Computed values

With DFT-PBEsol, we obtain for the (11-20) surface of CoNiSi4 (R-3m) (5.7 Å film) a work function of 4.94 eV. Calculations on a 2D form of WMo$_3$Se$_2$Te$_6$ with DFT (LDA) (remark: doubtful) yield a work function of 4.70 eV. Calculations on a Ta-for-Nb substitution in rhombohedral NbKO$_3$ (1 in 9) with DFT-r2SCAN yield a substitution energy of -0.70 eV. With DFT-PBE, we obtain for an orthorhombic Ga$_3$PSb$_2$(0 1 0) slab (Imm2, orthorhombic) (19.0 Å film) an electron affinity of 4.27 eV. Calculations on triclinic V$_2$ZrHfS$_8$ (P1, triclinic) with DFT-HSE06 yield a largest spin moment on one atom of 1.368 μB. With DFT-PBEsol, we obtain for a Ga-for-Cd substitution in L12 CdPt$_3$ (1 in 8) a substitution energy of -0.98 eV. With MACE-MPA-0 (machine-learned potential), we obtain for orthorhombic NiSi (Pnma, orthorhombic) a volume of 12.1 Å³ per atom. When NiSi (Pnma) is measured, the volume is 12.15 Å³/atom (diffraction). With DFT-r2SCAN, we obtain for cubic Cs$_2$SeBr$_6$ (Fm$\bar{3}$m, cubic) a calculated widest gap near the Fermi level of 2.100 eV and a calculated gap between filled and empty levels of 2.100 eV. With SevenNet-l3i5 (machine-learned potential), we obtain for rhombohedral Ge$_{13}$Si (R3m, rhombohedral) a shear modulus (Hill average) of 28.79 GPa, a Young's modulus (Hill average) of 75.07 GPa, an elastic constant C11 of 104.2 GPa, an elastic constant C12 of 45.48 GPa, an elastic constant C13 of 42.58 GPa and an elastic constant C33 of 104.2 GPa. Calculations on a sheet of CdCl2 (P-4m2) (3 layers) with r2SCAN+D3(BJ) yield a hole mass (harmonic mean over directions) of 1.310 m_e. With DFT-PBE, we obtain for monoclinic Na$_3$SbO$_4$ (P2/c, monoclinic) (remark: doubtful: it includes the strain energy of another functional's geometry) a formation energy of -1.55 eV per atom. Experimentally, Na3SbO4 (phase not stated) has a formation enthalpy of -352 kcal/mol, or -1.91 eV/atom (298 K). With MACE-MPA-0 (machine-learned potential), we obtain for a P-for-O substitution in rhombohedral Al$_2$O$_3$ (R$\bar{3}$, rhombohedral) (1 in 24) a substitution energy of 9.06 eV.